Simulation summary

KNpO3 (Pm-3m); DFT (PBE); formation energy -2.67 eV per atom
barium thioaluminate (P4/nbm, no. 125); DFT (r2SCAN); volume 25.8 Å³ per atom
V(PO4)(OH) (C2/c, no. 15); a test of r2SCAN's magnetic order (no splitting calculated); mean altermagnetic splitting in HSE06 0.000 eV
O3-NaTiO2, double counting: fixed, kelvin: 600; PBEsol+DMFT at 600 K with a fixed double counting, paramagnetic; paramagnet's gap by DMFT 0.0 eV; mass enhancement by DMFT 1.7; electronic heat capacity coefficient γ by DMFT, per formula unit 9.7 mJ/(mol K²); paramagnet's largest lasting local moment along one axis by DMFT 0.4 μB; largest instantaneous local moment along one axis by DMFT 1.38 μB
NaEuW2O6 (Imm2, no. 44); DFT (r2SCAN); bulk modulus 181 GPa
orthorhombic MnCoSi; DFT (r2SCAN); volume 12.0 Å³ per atom; vs observed: volume = 12.34 Å³/atom (diffraction)
EuMgF4 (Cmc21); r2SCAN+rVV10; volume 13.1 Å³ per atom
NaPbO(OH) (P4/nmm, no. 129); r2SCAN+rVV10; formation energy -1.36 eV per atom
Fe2P-type hafnium oxide; DFT (r2SCAN); volume 9.8 Å³ per atom; vs observed: HfO2 (P21/c): volume = 11.53 Å³/atom (diffraction)
FeRuRhGe (F-43m, no. 216); DFT (r2SCAN); volume 13.4 Å³ per atom
Ca2Cu(AsO4)2·2H2O (P21/c, no. 14); DFT (r2SCAN); formation energy -1.74 eV per atom
RbAlF4 (P4/mbm); r2SCAN+rVV10; density 3.89 g/cm³; energy above competing phases -28 meV/atom; cohesive energy 5.05 eV/atom
Sr3Fe4O12 (R3m, no. 160); DFT (r2SCAN); largest atomic moment 3.62 μB; magnetisation 0.00 T; lead of parallel spins over the best other order -39 meV per magnetic atom
WAsOF7 (P-1, no. 2); r2SCAN+D4; density 4.53 g/cm³
K2FeIO6 (P-3m1, no. 164); r2SCAN+U; formation energy -1.20 eV per atom
Np3Pt2Ga9 (Immm); DFT (r2SCAN); volume 18.8 Å³ per atom
calcium fluoroberyllate (I41/amd, no. 141); PBE0; formation energy -3.79 eV per atom
Sr2EuWO6 (P21/c); DFT (r2SCAN); density 6.94 g/cm³; energy above competing phases -6 meV/atom; cohesive energy 6.08 eV/atom; states at Fermi level 0.15 per eV per atom
Sr2InTaO6 (C2/m); hybrid DFT (HSE06); volume 13.4 Å³ per atom; vs observed: volume = 13.61 Å³/atom (diffraction)
Li2In2SiS6 (Cc, no. 9); r2SCANh; volume 22.2 Å³ per atom; vs observed: volume = 21.87 Å³/atom (296 K, diffraction)
lithium thiophosphate (R3c, no. 161); hybrid DFT (HSE06); theoretical band gap 3.25 eV
Cs2Cd3Te4 (P42/nnm, no. 134); HISS; theoretical band gap by HISS 2.34 eV; theoretical excess of the least direct gap over the band gap by HISS 0.00 eV; vs observed: Cs2Cd3Te4 (phase not stated): band gap = 2.5 eV
half-Heusler LiZnAs (F-43m); hybrid DFT (HSE06); formation energy -0.62 eV per atom
CsCaBi (P-62m, no. 189); r2SCAN+rVV10; density 5.01 g/cm³; energy above competing phases 235 meV/atom; cohesive energy 2.54 eV/atom; states at Fermi level 0.02 per eV per atom